First-principles data

| crystal | space group | system | theory | remark | mean atomic volume [Å3/atom] | observed |
|---|---|---|---|---|---|---|
| Mn$_{4}$O$_{8}$Zn | C2/m | (001) in-plane biaxial strain of +2.4% | PBE | - | 11.7 | - |
| B$_{2}$Br$_{8}$Mg | P$\bar{3}$m1 | under 4 GPa | PBE+D3(BJ) | - | 22.9 | - |
| InGaAlP3 | Cm | - | MACE-MPA-0 (machine-learned potential) | - | 22.7 | - |
| WC-type molybdenum mononitride | P$\bar{6}$m2 | - | PET-OMAD-S (machine-learned potential) | - | 9.9 | MoN (P63mc): volume = 10.01 Å³/atom (diffraction) |
| Ge$_{2}$IrRu$_{7}$Si$_{6}$ | Pm | - | r2SCAN | - | 13.8 | - |
| layered hexagonal aluminum nitride | - | (10$\bar{1}$0) in-plane biaxial strain of -0.75% | SevenNet-l3i5 (machine-learned potential) | - | 9.8 | unstrained AlN (P63mc): volume = 10.43 Å³/atom (diffraction) |
| Al$_{4}$N$_{3}$P | P$\bar{6}$m2 | - | PBEsol+D3(BJ) | doubtful: it relaxed to a cell whose proportions differ from the given one's by over 8% | 16.5 | - |
| O$_{8}$Ti$_{3}$W | Cm | (001) in-plane biaxial strain of -1.6% | LDA | - | 10.8 | - |
| alpha-cesium tin iodide | Pm$\bar{3}$m | - | PBE+D3 | - | 49.2 | CsSnI3 (Pnma): volume = 43.59 Å³/atom (300 K, diffraction) |
| Hf$_{2}$N$_{6}$NbTi$_{3}$ | C2/m | (001) in-plane biaxial strain of -1% | PBEsol | - | 10.1 | - |
| AsCdFHg | P$\bar{6}$m2 | - | PBE+D3 | - | 23.6 | - |
| Ga3NPAs | P3m1 | - | PBEsol | - | 17.9 | - |
| PRuSc | P$\bar{6}$2m | (0001) in-plane biaxial strain of -2% | PBE | - | 14.7 | - |
| Co$_{12}$P$_{7}$Tm$_{2}$ | P$\bar{6}$ | - | PBE | - | 11.8 | - |
| CdHgSSe | P3m1 | - | rSCAN | - | 27.5 | - |
| NbO$_{4}$Ti | Cmmm | - | PBE | - | 11.4 | - |
| cubic perovskite cesium lead bromide | - | under 1.5 GPa | PBEsol | - | 37.9 | CsPbBr3 (Pm-3m) at ambient pressure: volume = 40.45 Å³/atom (diffraction) |
| K2HgTiTe4 | I-42m | - | PBE | - | 34.6 | - |
| TaReS2Te2 | Imm2 | +1.5% biaxial strain in the (010) plane | PBEsol | - | 22.5 | - |
| MoO$_{12}$W$_{3}$ | R$\bar{3}$ | (11$\bar{2}$0) in-plane biaxial strain of +1% | PBE | - | 14.2 | - |
| C$_{5}$Ta$_{4}$Zr | R$\bar{3}$m | (0001) in-plane biaxial strain of -2% | PBE | - | 11.2 | - |
| zinc metasilicate | Imm2 | uniaxial strain ∥ [100]: +1.2% | rigid-ion Morse (force field) | - | 9.1 | unstrained ZnSiO3 (C2/c): volume = 11.05 Å³/atom (diffraction) |
| GeO$_{8}$SiSn$_{2}$ | Cmmm | uniaxial strain ∥ [001]: -2.4% | rigid-ion Morse (force field) | - | 10.2 | - |
| CuInSSe | R3m | uniaxial strain ∥ [11$\bar{2}$0]: -1% | PBE | - | 23.4 | - |
| platinum dialuminide | P$\bar{3}$m1 | - | EAM (force field) | doubtful: it relaxed to a cell whose proportions differ from the given one's by over 8% | 15.4 | PtAl2 (Fm-3m): volume = 17.20 Å³/atom (diffraction) |
| GeO$_{8}$Si$_{2}$Sn | P1 | (001) in-plane biaxial strain of +1% | rigid-ion Morse (force field) | - | 17.1 | - |
| InN$_{2}$Sc | R$\bar{3}$m | (0001) in-plane biaxial strain of +2.4% | PBE | - | 12.8 | - |
| cubic potassium cadmium fluoride | - | under 1.5 GPa | PBEsol | - | 16.6 | KCdF3 (Pnma) at ambient pressure: volume = 16.13 Å³/atom (diffraction) |
| vacancy-ordered double perovskite cesium hexachlorostannate | - | (001) in-plane biaxial strain of +1.2% | vdW-DF-cx | - | 31.4 | unstrained Cs2SnCl6 (Fm-3m): volume = 30.77 Å³/atom (diffraction) |
| TiNiTl | P-62m | - | SevenNet-0 (machine-learned potential) | doubtful: it relaxed to a cell whose proportions differ from the given one's by over 8% | 16.7 | - |
| α-potassium carbonate | P6$_{3}$/mmc | uniaxial strain ∥ [0001]: -1.5% | SevenNet-0+D3(BJ) (machine-learned potential) | - | 16.4 | unstrained K2CO3 (P21/c): volume = 15.71 Å³/atom (diffraction) |
| tantalum tetratelluride | P4/mcc | - | PBEsol | - | 28.8 | TaTe4 (P4cc): volume = 28.89 Å³/atom (diffraction) |